Computed values

MACE-MPA-0 (machine-learned potential) run on Au₄CuIn in F-43m, cubic finished: volume = 19.8 Å3/atom
r2SCAN run on Ca₂Ag₇AuP₄ in Pm, monoclinic, biaxial ε_∥ = -1.2%, (001) plane finished: volume = 18.5 Å3/atom
PET-OMAD-S (machine-learned potential) run on Ru4CuAl5 in P4/mmm finished: volume = 13.1 Å3/atom
N12 run on Sc2InB2N5 in P-1 finished: volume = 10.6 Å3/atom
PET-OMat-S (machine-learned potential) run on La₃YAu₄Si₄ in C2/m, monoclinic finished: volume = 22.8 Å3/atom
r2SCAN run on PbTaNO2 in P4/mmm finished: volume = 13.4 Å3/atom
PET-OMat-S (machine-learned potential) run on Sc4Ru3Pd in Cmmm finished: volume = 16.9 Å3/atom
BEEF-vdW run on YCuSi in P4/nmm, tetragonal finished: volume = 18.5 Å3/atom [experimental value: YCuSi (P63/mmc): volume = 18.49 Å³/atom (diffraction)]
r2SCAN run on TaNb₆WC₄ in P3m1, trigonal, biaxial ε_∥ = -1%, (0001) plane finished: volume = 13.7 Å3/atom
SevenNet-0 (machine-learned potential) run on Ti₆Tl₂O in Fm-3m, cubic finished: volume = 16.6 Å3/atom
r2SCAN run on PtNi₃ in I4/mmm, tetragonal, AFM stacking of FM (100) layers finished: volume = 11.8 Å3/atom
PET-OMat-S (machine-learned potential) run on SrAuIn in Pnma, orthorhombic finished: volume = 27.0 Å3/atom
PBE+U run on BaFeNO5 in Cm finished: volume = 16.6 Å3/atom
r2SCAN run on K₂NaLaF₆ in I4/m, tetragonal, biaxial ε_∥ = -1.5%, (001) plane finished: volume = 17.1 Å3/atom
PET-OMat-S (machine-learned potential) run on Ga₃BN₃P in Cm, monoclinic finished: volume = 12.1 Å3/atom
SevenNet-0 (machine-learned potential) run on Pt3In in I4/mmm (remark: doubtful: it relaxed to a cell whose proportions differ from the given one's by over 8%) finished: volume = 16.8 Å3/atom [experimental value: Pt3In (Pm-3m): volume = 15.86 Å³/atom (diffraction)]
PET-MAD-S 1.6 (machine-learned potential) run on Tl₂Cu₂ZrSe₄ in C2/m, monoclinic, biaxial ε_∥ = -0.5%, (001) plane finished: volume = 23.5 Å3/atom
SCAN+rVV10 run on Ag₃PS₄ in I-42m, tetragonal, biaxial ε_∥ = -2%, (001) plane finished: volume = 20.9 Å3/atom [experimental value: unstrained Ag3PS4 (Pmn21): volume = 21.32 Å³/atom (diffraction)]
PBEsol run on PbZn₂O₃ in Immm, orthorhombic, pressure: 2.5 GPa finished: volume = 12.2 Å3/atom
PET-OMat-S (machine-learned potential) run on NiIn₅ in I4/mcm, tetragonal, biaxial ε_∥ = -0.75%, (001) plane finished: volume = 22.8 Å3/atom
PBEsol run on Sr2CuNi3P4 in P-4m2 finished: volume = 15.2 Å3/atom
SG4 run on Ti₆CuTe₂ in P-62m, hexagonal finished: volume = 17.1 Å3/atom
PBEsol run on Hg₄MgSe₂Te₃ in R3m, rhombohedral finished: volume = 31.8 Å3/atom
MACE-MPA-0 (machine-learned potential) run on Y₃Co₃Sn in Cmcm, orthorhombic finished: volume = 20.1 Å3/atom